HSE gives beta-lead(II) oxide a calculated band gap E_g of 3.0 eV. When it is measured, the band gap is 2.7 eV (orthorhombic, indirect). HSE predicts that tetragonal SrGa2Te4 in I422, #97 has a calculated band gap E_g of 1.1 eV. As measured, SrGa2Te4 (I4/mcm) has a band gap of 0.93 eV (powder, 295 K, diffuse reflectance). DD-r2SCANH with spin-orbit coupling gives Rh2O3 in C2/m a calculated band gap E_g of 2.0 eV. Experimentally, Rh2O3 (Rh2O3-I, corundum, R-3c) has an optical gap of 1.22 eV (indirect, weak transition near 830 nm, reflectance). an optimally tuned hybrid predicts that tetragonal calcium thioaluminate (CaAl2S4) in I-4, #82 has a calculated band gap E_g of 6.1 eV. Measurements on CaAl2S4 (Fddd) find a band gap of 4.63 eV (single crystal, 300 K, optical energy gap). GGA-PBE gives orthorhombic Zr2Ni in Fddd, #70 a calculated band gap E_g of 0.0 eV. As measured, Zr2Ni (I4/mcm) has a band gap of 0 eV (a metal, no gap). GGA-PBE predicts that trigonal CaY3H6 in P-3m1, #164 has a calculated band gap E_g of 0.0 eV. r2SCAN+rVV10 predicts that orthorhombic germanium ditelluride (GeTe2) in Ibam, #72 has a calculated band gap E_g of 0.0 eV. Measurements on GeTe2 (phase not stated) find an optical gap of 0.81 eV (film, annealed at 120 °C, partly crystallised, Tauc plot). HSE gives tetragonal thallium perrhenate (TlReO4) in I4_1/a, #88 a calculated band gap E_g of 4.1 eV. HSE predicts that antifluorite sodium selenide has a calculated band gap E_g of 3.0 eV. rev-vdW-DF2 predicts that rhombohedral SrZrN2 in R-3m, #166 has a calculated band gap E_g of 0.3 eV. r2SCAN+rVV10 predicts that orthorhombic Li2CuN in Cmcm, #63 has a calculated band gap E_g of 0.0 eV. r²SCAN gives rhombohedral La4As3Te in R-3m, #166 (spin-restricted) a calculated band gap E_g of 0.0 eV.